With B3LYP, we obtain for cervantite (antimony tetroxide) a calculated E_g of 3.5 eV. Measurements on it find a band gap of 3.26 eV (powder, UV-vis absorption at room temperature).
Calculations on TlSe-type thallium indium ditelluride with vdW-DF3-opt2 yield a unit-cell parameter a of 8.500 Å and a lattice parameter c of 7.224 Å. As measured, TlInTe2 (I4/mcm) has a = 8.494 Å.
Calculations on rutile TiO2 (P42/mnm) with HSEsol yield a c33 of 561 GPa, a c44 of 136 GPa and a c66 of 256 GPa. Measurements on it find a C33 of 484 GPa (rutile, single crystal, 293 K), a C44 of 124 GPa and a C66 of 194 GPa (rutile, single crystal, 293 K).
With r²SCAN-L, we obtain for A15 GaCr3 a mean atomic volume of 12 Å3/atom. In experiments on it, the volume is 12.58 Å³/atom (diffraction).
With r²SCAN0, we obtain for Cr3Si-type trimolybdenum silicide a unit-cell parameter a of 4.844 Å. As measured, it has a = 4.89 Å (cubic).
With r²SCAN, harmonic, we obtain for lithium metagermanate (Li2GeO3) (Cmc2_1) a highest Γ-point phonon frequency including LO-TO splitting of 903 1/cm.
With r2SCAN, we obtain for X2-Y2SiO5 (C2/c) a mean atomic volume of 13 Å3/atom. Experimentally, Y2SiO5 (C2/c) has a volume of 13.83 Å³/atom (diffraction).
With optB88-vdW, we obtain for Ba3GeS5 (Pnma) a heat of formation of -1.8 eV per atom.
With HSEsol, we obtain for AlB2-type MgB2 (P6/mmm) (remark: the same as without the splitting, since it is a metal in HSEsol) a highest Γ-point phonon frequency including LO-TO splitting of 740 1/cm.
With BEEF-vdW, we obtain for terbium vanadate (TbVO4) (I4_1/amd) a heat of formation of -3.1 eV per atom.
With SCAN, we obtain for inyoite (CaB3O3(OH)5·4H2O) (remark: it relaxed far from the starting structure) a c33 of 51.6 GPa, a c44 of 26.5 GPa and a c66 of 15.6 GPa.
Calculations on SnIrMn (F-43m) with PBE+D3 yield a mean atomic volume of 19 Å3/atom. In experiments on it, the volume is 19.69 Å³/atom (diffraction).